Crystal & Space group & System & Method & Remark & Result & experimental value \\
\hline
Ge3C & P-4m2 & - & GGA-PBE & - & density of states within about 0.4 eV of the Fermi level 0.135 states/eV per atom & - \\
Ta2O5(010) surface & Cmmm & 6.5 Å thin film & GGA-PBE & - & electron affinity 3.66 eV & Ta2O5 (phase not stated): electron affinity 3.3 eV \\
Ge2Si4C & Cm & Co substituting for Si (Co_{Si}) (site 1 of 8), substitution level 1/16 & DFT-LDA & - & substitution energy 0.60 eV & - \\
MgZn5O6(10-10) surface & P31m & 4.9 Å thin film & PBEsol+D3 & doubtful: it includes the strain energy of another functional's geometry & surface energy 1.60 J/m2 & - \\
orthorhombic TiNiSi & Pnma & (100) surface, 9.2 Å film & GGA-PBE & - & mean distance to the nearest neighbour 2.380 Å; distance between the film's outermost nuclei 8.879 Å; shortest distance between two atoms 2.238 Å & - \\
θ-Al2O3(001) surface & - & 16.5 Å thin film & GGA-PBE & - & mean distance to the nearest neighbour 1.792 Å; distance between the film's outermost nuclei 15.48 Å; shortest distance between two atoms 1.724 Å & - \\
TiPdPt2Si3Ge & Pm & - & DFT-LDA & doubtful: it includes the strain energy of another functional's geometry & formation energy -0.59 eV/atom & - \\
GaInO3 & R3c & Pb substituting for In (Pb_{In}), Pb doping level: 25% & HSEsol & - & computed gap between filled and empty levels 0.000 eV; largest spin moment on one atom 0.197 μB & - \\
Ti3CoPt2GeSi2 & Amm2 & - & r²SCAN & doubtful: it includes the strain energy of another functional's geometry & formation energy -0.85 eV/atom & - \\
MoS2 & - & free-standing 2D crystal & DFT-LDA & - & ionization potential 6.18 eV & - \\
CsKPO3F & Pnma & - & GGA-PBEsol & - & volume 18.1 Å³/atom & - \\
AlInO3 & R3c & - & r2SCANh & - & computed band gap 4.03 eV & - \\
InAlN2(110) surface & I-42d & 6.6 Å thin film & PBE0@PBE & - & computed smallest direct gap 3.142 eV & Al0.5In0.5N (alloy, wurtzite, P63mc): optical gap 2.56 eV (film, sputtered on sapphire, degenerate n-type 10^20-10^21 cm-3, Burstein-Moss shifted) \\
3C-SiC & F-43m & (110) surface, 7.7 Å film, hydrogen-capped & PBE+D3(BJ) & - & ionization potential 5.12 eV & - \\
Hf2Ti2CN3 & R-3m & - & r²SCAN & - & density of states within about 0.2 eV of the Fermi level 0.332 states/eV per atom & - \\
Si2TeS3 & C2 & neutral S vacancy defect (v_{S}) (site 1 of 2), 36-atom simulation cell, with respect to the elemental phases & WC & doubtful: it includes the strain energy of another functional's geometry & formation energy 2.22 eV & - \\
Zn5SSe4 & Cm & neutral interstitial Zn (Zn_{i}), periodic cell with 30 atoms & HSE06@PBE & - & computed widest gap near the Fermi level 1.327 eV; computed gap between filled and empty levels 0.910 eV & ZnS0.2Se0.8 (P63mc): band gap 2.84 eV (nanostructure, UV-vis absorption edge) \\
TiTaSi4(010) surface & P2_1/m & 7.2 Å thin film & PET-MAD-S 1.6 (machine-learned potential) & - & surface energy 1.77 J/m2 & - \\
CdZnTe2 & P3m1 & - & PW91 & doubtful: it includes the strain energy of another functional's geometry & formation energy -0.44 eV/atom & - \\
FeCu4Al5 & P4/mmm & Ru substituting for Fe (Ru_{Fe}), substitution level 1/4 & r²SCAN & - & density of states within about 0.4 eV of the Fermi level 0.241 states/eV per atom & - \\
TiWC2(11-20) surface & R-3m & 4.5 Å thin film & r2SCAN+rVV10 & doubtful: it includes the strain energy of another functional's geometry & surface energy 3.65 J/m2 & - \\
LaYAl2O6 & P4/mmm & - & MACE-MPA-0+D3(BJ) (machine-learned potential) & - & energy of mixing from LaAlO3 and YAlO3 in the Pm-3m structure 3.232 meV/atom & - \\
wurtzite HgTe & - & - & GGA-PBE & - & volume 37.5 Å³/atom & HgTe (F-43m): volume 33.85 Å³/atom (diffraction) \\
CsSb2S4 & P-1 & - & GGA-PBE & - & lattice constant a 6.726 Å; lattice constant b 7.068 Å; lattice constant c 9.807 Å & a = 6.367 Å (experimental cell quoted from ICSD, on the paper's own axes) \\